| crystal | space group | system | theory | remark | result | measured |
|---|---|---|---|---|---|---|
| ScAs3S6 | R3m | using the ScAs3Se6 cell parameters | DD-r2SCANH | - | calculated E_g (direct) 1.566 eV | - |
| Sr2Ca4Te3Se3 | C2/m | - | PBEsol | - | volume per atom 29.8 A^3/atom | - |
| ZnMoO4 | P2/c | +1.5% uniaxial strain along [001] | MACE-MPA-0 (machine-learned potential) | - | volume per atom 11.6 A^3/atom | unstrained ZnMoO4 (P-1): volume 14.27 Å³/atom (diffraction) |
| zirconium telluride (ZrTe2) | R-3m | uniaxial strain ε = +2.4% along [11-20] | HSEsol+SOC | - | calculated band gap 0.00 eV | - |
| Cs-Sr-Mg-Bi compound Cs2SrMgBi2 | P-4m2 | - | SevenNet-l3i5 (machine-learned potential) | - | incompressibility 10 GPa | - |
| B27 TiSi | - | -0.8% equibiaxial strain in (100) | WC | - | near-Fermi-level density of states (DOS, window half-width ≈ 0.2 eV) 0.310 states/eV per atom | - |
| Sn3SSe5 | P3m1 | - | rev-vdW-DF2 | without LO-TO splitting | top zone-centre optical mode 288 1/cm | - |
| Ni-Au-In compound NiAuIn4 | P4/mmm | - | r2SCAN | - | formation energy -0.25 eV per atom | - |